Calculated properties

Mg2GeO4 in Imma, at 4 GPa
functional: DFT (PBEsol)
remark: without LO-TO splitting
top optical phonon: 793 cm-1
expt.: Mg2GeO4 (Fd-3m) at ambient pressure: highest zone-centre phonon 777 cm⁻¹ (powder, Raman)

K2NiF4-type calcium orthosilicate
functional: rev-vdW-DF2
remark: without LO-TO splitting
top optical phonon: 737 cm-1

ZnBa$_{2}$O$_{2}$ClBr in I4mm, no. 107
functional: SevenNet-l3i5+D3(BJ) (machine-learned potential)
remark: without LO-TO splitting
top optical phonon: 378 cm-1

Cu$_{8}$NiCo$_{3}$ in P-3m1, no. 164
functional: EAM (force field)
remark: without LO-TO splitting
top optical phonon: 293 cm-1

MgSbSe$_{2}$I in C2/m, no. 12, +0.8% uniaxial deformation along [100]
functional: r2SCAN meta-GGA
remark: without LO-TO splitting
top optical phonon: 261 cm-1

hcp Ni in P63/mmc
functional: optB86b-vdW
remark: without LO-TO splitting
top optical phonon: 297 cm-1

ZnHg$_{3}$Te$_{4}$ in Pm, no. 6
functional: Stillinger-Weber (force field)
remark: without LO-TO splitting
top optical phonon: 255 cm-1

N (elemental nitrogen) in C222$_{1}$, no. 20
functional: HSE06+D3
remark: without LO-TO splitting
top optical phonon: 2554 cm-1
expt.: N2 (Pa-3): highest zone-centre phonon 2328 cm⁻¹ (Raman)

CaO (burnt lime), at 12 GPa
functional: DFT-LDA
remark: without LO-TO splitting
top optical phonon: 348 cm-1
expt.: CaO (Fm-3m) at ambient pressure: highest zone-centre phonon 311 cm⁻¹

ZnTe (zinc telluride) in P6$_{4}$22, no. 181, (11-20) biaxial strain, ε = -1.2%
functional: WC
remark: without LO-TO splitting
top optical phonon: 227 cm-1
expt.: unstrained ZnTe (zinc blende, F-43m): highest zone-centre phonon 177 cm⁻¹ (single crystal, 300 K, off-resonance Raman)

Cu$_{2}$BaSi$_{2}$N in I4/mmm, no. 139
functional: r2SCAN meta-GGA
remark: without LO-TO splitting
top optical phonon: 939 cm-1

La$_{2}$S$_{3}$ (dilanthanum trisulfide) in R-3, no. 148
functional: DFT (PBEsol)
remark: without LO-TO splitting
top optical phonon: 306 cm-1

8H-SiC in P63mc, +3% uniaxial strain along [0001]
functional: DFT (PBEsol)
remark: without LO-TO splitting
top optical phonon: 893 cm-1
expt.: unstrained SiC (3-layer polytype, F-43m): highest zone-centre phonon 795 cm⁻¹ (Raman)

Zn$_{5}$S$_{2}$Se$_{3}$ in Imm2, no. 44, -1.2% uniaxial deformation along [010]
functional: DFT (PBEsol)
remark: without LO-TO splitting
top optical phonon: 329 cm-1

4H-germanium in P6$_{3}$/mmc, no. 194, (11-20) biaxial strain, ε = +1.2%
functional: PET-MAD-S 1.6 (machine-learned potential)
remark: without LO-TO splitting
top optical phonon: 281 cm-1
expt.: unstrained Ge (diamond, Fd-3m): highest zone-centre phonon 300.7 cm⁻¹ (single crystal, 298 K, Raman scattering)

InZnHfSc in P4mm, no. 99
functional: DFT (PBEsol)
remark: without LO-TO splitting
top optical phonon: 208 cm-1

RuNiSrGe$_{2}$ in I-4m2, no. 119, (001) biaxial strain, ε = -1.5%
functional: r2SCAN meta-GGA
remark: without LO-TO splitting
top optical phonon: 294 cm-1

TiNbRu3Ga in Amm2
functional: DFT (PBEsol)
remark: without LO-TO splitting
top optical phonon: 281 cm-1

CoV in Pm-3m, no. 221
functional: DFT (PBEsol)
remark: without LO-TO splitting
top optical phonon: 204 cm-1

InBiSb$_{2}$S$_{6}$ in R3m, no. 160
functional: SevenNet-l3i5+D3(BJ) (machine-learned potential)
remark: without LO-TO splitting
top optical phonon: 286 cm-1

LaAlGe2 in P-3m1
functional: PET-MAD-S 1.6 (machine-learned potential)
remark: without LO-TO splitting
top optical phonon: 284 cm-1

Al$_{2}$CuNi in P3m1, no. 156
functional: SevenNet-l3i5 (machine-learned potential)
remark: without LO-TO splitting
top optical phonon: 327 cm-1

Al$_{2}$ZnSrO$_{5}$ in C2, no. 5
functional: DFT (PBEsol)
remark: without LO-TO splitting
top optical phonon: 865 cm-1

InB$_{4}$P$_{2}$Sb$_{3}$ in R3m, no. 160, at 4 GPa
functional: DFT (PBEsol)
remark: without LO-TO splitting
top optical phonon: 746 cm-1